PBE run on KNi2In9 (P6/mmm) finished: volume = 25.1 Å³/atom [experimental value: volume 23.64 Å³/atom (293 K, diffraction)]
r2SCAN+rVV10 run on Rb2AgVS4 (Fddd) finished: volume = 27.4 Å³/atom [experimental value: volume 28.16 Å³/atom (diffraction)]
r2SCAN+U run on CuCrF6 (P-1) finished: volume = 11.7 Å³/atom
PBE run on CaPd2In (Fm-3m) finished: volume = 19.6 Å³/atom
r2SCAN run on MnFeNiAs (Cmcm) finished: volume = 13.6 Å³/atom
r2SCAN+rVV10 run on Ru2Sb (Fm-3m), no spin finished: volume = 18.0 Å³/atom
r2SCAN+rVV10 run on Cs2TlSrBr5 (Cmc21) finished: volume = 40.3 Å³/atom
r2SCAN run on Ta3WC3 (P2/m), no spin finished: volume = 12.0 Å³/atom
r2SCAN run on Mn2Rh4SnGe (P4/nmm) finished: volume = 14.5 Å³/atom
r2SCAN run on Nb2Rh6B (R-3m) finished: volume = 13.8 Å³/atom
r2SCAN run on BaHf2VN5 (Immm) finished: volume = 12.4 Å³/atom
r2SCAN+rVV10 run on AuInSe2 (Pccm) finished: volume = 26.8 Å³/atom